GaBNAs (P-6m2), at 0.5 GPa
functional: PBEsol+D3(BJ)
remark: doubtful: it relaxed to a cell whose proportions differ from the given one's by over 8%
volume: 15.9 Å³/atom

NaCl-type CdSe, uniaxially strained by +3.6% along [111], zero transverse strain
functional: LDA (VWN)
average Fermi velocity: 4.352 10⁵ m/s

ZrSi3O8 (#12)
functional: SevenNet-0 (machine-learned potential)
volume: 9.2 Å³/atom

MoSSe (#186), +2.4% biaxial (0001) strain at constant perpendicular cell length
functional: PBE+D3(BJ)
min. optical phonon freq. at Γ (imag. as negative): 29.55 cm^-1

LuBa2Cu3O6 (P4/mmm), +2% biaxial strain in the (110) plane
functional: PBEsol
volume: 14.7 Å³/atom
experiment: unstrained LuBa2Cu3O6 (P4/mmm): volume = 14.55 Å³/atom (diffraction)

CuAgInSn (#156), +3% biaxial (10-10) strain at constant perpendicular cell length
functional: LDA
DOS within ~0.2 eV of E_F: 0.385 states/eV per atom
average Fermi velocity: 9.469 10⁵ m/s
strain energy: 17.67 meV atom⁻¹
average in-plane stress (σ_xx + σ_yy)/2 (tensile > 0): 4.515 GPa

Ti3HfCP3 (#160), -3% uniaxial deformation along [0001]
functional: PBE
average lateral strain: 1.002 %

MnP-type NiGe, (001)-plane biaxial strain: +3%
functional: PBEsol
DOS within ~0.2 eV of E_F: 0.281 states/eV per atom
strain energy: 15.64 meV atom⁻¹
average in-plane stress (σ_xx + σ_yy)/2 (tensile > 0): 6.031 GPa

ScPb2SbO6 (#123)
functional: MACE-MPA-0 (machine-learned potential)
Voigt–Reuss–Hill shear modulus: 79.20 GPa
Hill Young's modulus E_H: 200.4 GPa
elastic constant C11: 242.4 GPa
elastic constant C12: 97.73 GPa
elastic constant C13: 86.62 GPa
elastic constant C33: 253.8 GPa

CsCNS (Pnma)
functional: HSE06@PBE
calculated band gap: 5.40 eV

MgCaZnO3 (#156)
functional: MACE-MPA-0 (machine-learned potential)
elastic constant C44: 1.79 GPa

V2CrO3F3 (P21)
functional: PBE+U
unit-cell parameter a: 4.693 Å
b-axis lattice constant: 4.716 Å
unit-cell parameter c: 9.335 Å
lattice angle β of the conventional cell: 90.50 °

Ga2TeSe, nanosheet, uniaxial Δa/a_0 = +1%, with a the shortest lattice vector
functional: PET-OMat-S (machine-learned potential)
min. optical phonon freq. at Γ (imag. as negative): 46.95 cm^-1

CsRbLi4Br6 (C2/m)
functional: PET-OMAD-S (machine-learned potential)
remark: without LO-TO splitting
top zone-centre optical mode: 325 cm^-1

AuBiS2 (P3m1)
functional: PBE
remark: without LO-TO splitting
top zone-centre optical mode: 218 cm^-1

Pd2TeSeS2, nanosheet, both in-plane lattice constants changed by +2%
functional: PET-OMat-S (machine-learned potential)
strain energy: 7.546 meV atom⁻¹
average in-plane stress (tensile positive): 1.068 N/m